Computed values

PBEsol predicts that Cs3BrI2 [I4/mmm] ((001) plane strained biaxially by -1.5%) (remark: without LO-TO splitting) has a highest optical phonon frequency at Γ of 79 cm⁻¹.
PBE gives NaInGeS4 [P63] (pressurized to 2 GPa) an electron band mass of 0.18 m_0.
PBEsol gives RbCd2AsSe [I-4m2] a volume per atom of 32.9 Å^3/atom.
LDA gives a 2D sheet of HfSeTe (in-plane strain: +4.8%, biaxial) (remark: doubtful) an electron affinity (EA) of 4.99 eV.
PBEsol gives BaFeO3 [P63/mmc] (shear strain of +4.5% between the [1-100] and [11-20] directions) a density of states within about 0.2 eV of the Fermi energy of 0.303 states/eV per atom, a spin polarisation of the electronic states near the Fermi level of -99.97 %, a maximum local spin moment of 1.673 μB, an energy difference ΔE with respect to the unstrained lattice of 4.254 meV/atom and a shear stress τ of 2.305 GPa.
Experiment gives Mo0.25W0.75S2 (alloy, P63/mmc) an optical gap of 1.9 eV (1 layer, reflectance contrast at room temperature). HSE06@PBE predicts that W3MoS8 [Pmm2] (-0.8% biaxial strain in the (010) plane) has a calculated smallest direct gap of 1.899 eV.
Measurements on Ge3N4 (hexagonal) find a density of 5.25 g/cm³ (powder, 298 K). PBEsol gives Ge3N4 [I-43d] a lattice constant a of 6.808 angstrom, a calculated density of 5.767 g/cc and a ⟨dNN⟩ of 1.848 angstrom.
As measured, ZrAg (P4/nmm) has a volume of 19.85 Å³/atom (diffraction). PET-OMAD-S (machine-learned potential) gives B11 ZrAg [P4/nmm] a volume per atom of 19.4 Å^3/atom.
When Rh2P (Fm-3m) is measured, the volume is 13.85 Å³/atom (diffraction). MS2 predicts that antifluorite dirhodium phosphide has a volume per atom of 14.0 Å^3/atom.
PBE+D3(BJ) gives 2H-tin disulfide [P-3m1] (-2.4% equibiaxial strain in (0001), other strain components zero) an energy difference ΔE with respect to the unstrained lattice of 13.94 meV/atom and an avg. in-plane stress (+ = tension) of -4.274 GPa.
LDA predicts that Pb2Sn4S3Se3 [Pm] (uniaxial strain ε = -0.5% along [001]) has a volume per atom of 24.8 Å^3/atom.
rev-vdW-DF2 gives ordered Si1.5Ge0.5C [P3m1] a volume per atom of 14.0 Å^3/atom.
LAK gives Au2In6Sn [P-3m1] ((0001) plane strained biaxially by +2.4%) (remark: doubtful) a density of states within about 0.4 eV of the Fermi energy of 0.315 states/eV per atom.
PET-OMat-S+D3(BJ) (machine-learned potential) predicts that half-Heusler NbCoSn ((001) plane strained biaxially by -1.5%) has an energy difference ΔE with respect to the unstrained lattice of 8.380 meV/atom and an avg. in-plane stress (+ = tension) of -5.333 GPa.
PBEsol predicts that FeCoB [Fmmm] ((100) plane strained biaxially by -0.8%) has a volume per atom of 8.4 Å^3/atom.
PBEsol gives RuNiSi2 [P21] ((001) plane strained biaxially by -2.4%) a distance from nickel to the furthest atom in its first coordination sphere of 2.841 angstrom and an out-of-plane strain ε⊥ for the (001) orientation of 2.457 %.
PBEsol gives AgPbAs [P42/mmc] a volume per atom of 27.4 Å^3/atom.
PBEsol predicts that ErGa2 [P6/mmm] has a maximum local spin moment of 2.485 μB.
Experiment gives GaSb0.5As0.5 (alloy, F-43m) a band gap of 0.81 eV. PBE0 gives ordered GaSb0.5As0.5 [Pmn21] a calculated smallest direct gap of 1.389 eV.
LDA gives CuAu-ordered In0.5Ga0.5Sb [P-4m2] a volume per atom of 30.7 Å^3/atom.
PBE gives Sc2O3 [R3m] (+1.2% uniaxial strain along [11-20]) (remark: doubtful) an electron band mass of 0.89 m_0.
PBE+D3(BJ) gives ordered W0.5Mo0.5Se2 [Pmmn] (uniaxial strain ε = -3% along [001]) a distance from tungsten to the furthest atom in its first coordination sphere of 2.533 angstrom and a ⟨ε⊥⟩ of 0.549 %.
PBE gives PtNi2TeO6 [R3] an isotropic shear modulus μ (Hill approximation) of 46.88 GPa, a Hill-averaged Young's modulus of 126.9 GPa, a C11 of 220.8 GPa, a C12 of 134.4 GPa, a C13 of 115.2 GPa and a C33 of 160.6 GPa.
PBEsol predicts that rock-salt scandium phosphide [Fm-3m] has a ν_VRH of 0.238, a longitudinal sound velocity vl (polycrystalline) of 7.446 km/s, a polycrystalline transverse sound velocity of 4.365 km/s and a Debye temperature ΘD from the average sound velocity of 548.5 K.